Simulation summary

zinc blende ZnO by PBEsol => highest zone-centre vibration of the computed cell 529.4 cm⁻¹
KRb3Sr4BiAs3 (I4mm) by Hartree-Fock+SOC => highest zone-centre vibration of the computed cell 159.4 cm⁻¹, energy of mixing from KRb3Sr4Bi4 and KRb3Sr4As4 in the I4mm structure 9.697 meV/atom
FeRbSe2 (C2/c), (010) in-plane biaxial strain of +1.6%, no out-of-plane cell relaxation by PBEsol => highest zone-centre vibration of the computed cell 301.6 cm⁻¹, largest spin moment on one atom 2.811 μB, energy relative to the unstrained cell 2.629 meV/atom, mean in-plane stress, positive in tension 0.908 GPa; vs experiment: unstrained FeRbSe2 (C2/c): ordered moment = 2.66 μB (powder, for Fe, neutron diffraction)
BaO6SSe (R3) by optB88-vdW => highest zone-centre vibration of the computed cell 1169 cm⁻¹
FeGdMnSi2 (I-4m2) by SevenNet-l3i5 (machine-learned potential) => highest zone-centre vibration of the computed cell 367.8 cm⁻¹
Cl2Fr2K2O (I4/mmm) by HSE06 => highest zone-centre vibration of the computed cell 248.6 cm⁻¹
Cd3S2Se (Cmc2_1) by r²SCAN => highest zone-centre vibration of the computed cell 284.8 cm⁻¹, energy of mixing from CdS and CdSe in the P63mc structure 2.002 meV/atom
Au2Br3Cs6I (C2) by r²SCAN => highest zone-centre vibration of the computed cell 85.29 cm⁻¹, energy of mixing from Cs3AuI2 and Cs3AuBr2 in the Immm structure 2.421 meV/atom
MnAl4 (Im-3m), on the lattice of MnGa4 by PET-OMat-S (machine-learned potential) => highest zone-centre vibration of the computed cell 413.1 cm⁻¹
Al2As2Ga2SeSn (C2) by r²SCAN => highest zone-centre vibration of the computed cell 352.5 cm⁻¹, energy of mixing from Ga4SnAs2Se and Al4SnAs2Se in the I-42m structure -1.086 meV/atom
BaCd2O3 (Immm) by r²SCAN => highest zone-centre vibration of the computed cell 526.5 cm⁻¹
Li4Zn4AsP3 (Cm) by HSE06 => highest zone-centre vibration of the computed cell 352.7 cm⁻¹, energy of mixing from LiZnAs and LiZnP in the P63mc structure 3.131 meV/atom
TaS (P63/mmc) by PET-OMat-S (machine-learned potential) => highest zone-centre vibration of the computed cell 390.3 cm⁻¹
ordered Sn0.25Si0.75O2 (P1) by PBEsol => highest zone-centre vibration of the computed cell 1104 cm⁻¹
CsCu2S4V (Ama2) by HSE06 => highest zone-centre vibration of the computed cell 493.5 cm⁻¹
MgCdB4 (Pmmm) by MACE-MPA-0 (machine-learned potential) => highest zone-centre vibration of the computed cell 694.2 cm⁻¹
CrNi4 (I4/m) by r²SCAN (remark: doubtful: a missing or small moment may come from starting with too little spin, or none) => highest zone-centre vibration of the computed cell 290.1 cm⁻¹
AlLuO7Si2 (C2) by r²SCAN => highest zone-centre vibration of the computed cell 1023 cm⁻¹, energy of mixing from Lu2Si2O7 and Al2Si2O7 in the C2/m structure -2.460 meV/atom
cubic CaGeO3 perovskite (Pm-3m) by PBEsol => highest zone-centre vibration of the computed cell 872.7 cm⁻¹
AgLiNbO6Ta (R3) by r²SCAN => highest zone-centre vibration of the computed cell 902.1 cm⁻¹, energy of mixing from LiAgTa2O6 and LiAgNb2O6 in the R3 structure 1.959 meV/atom
L12 Co3Ta by MACE-MPA-0 (machine-learned potential) => highest zone-centre vibration of the computed cell 253.4 cm⁻¹
zinc blende tin monocarbide by r²SCAN => highest zone-centre vibration of the computed cell 647.8 cm⁻¹
Ag4S4Ti (I-42m) by B3LYP+SOC => highest zone-centre vibration of the computed cell 364.9 cm⁻¹
BCLa4Ni2Zn2 (I4/mmm) by PET-OMat-S (machine-learned potential) => highest zone-centre vibration of the computed cell 743.7 cm⁻¹